Computed values

compound & space group & measured & theory & remark & result \\
\hline
Fe$_{5}$In & Cmmm & - & r2SCAN & doubtful: the average over energy may be far from the value at the Fermi level itself, and can even change the other way & average DOS within approximately ±0.2 eV of the Fermi level 0.533 states/eV per atom \\
LiSc$_{2}$RuO$_{6}$ & C2/m & - & PBEsol & - & average DOS within approximately ±0.2 eV of the Fermi level 0.143 states/eV per atom; spin polarisation of the electronic states near the Fermi level -29.33 %; largest atomic spin magnetic moment 1.871 μ_B \\
HfCuGa$_{2}$ & Cmcm & - & r2SCAN & - & average DOS within approximately ±0.2 eV of the Fermi level 0.429 states/eV per atom \\
FeNi & R$\bar{3}$m & FeNi (alloy, Fm-3m): ordered moment 2.6 μB (for Fe, neutron diffuse scattering) & rMS-RPBEl & - & average DOS within approximately ±0.2 eV of the Fermi level 0.904 states/eV per atom; Fermi velocity averaged over the Fermi surface 3.635 10⁵ m/s; spin polarisation of the electronic states near the Fermi level -66.21 %; largest atomic spin magnetic moment 2.708 μ_B \\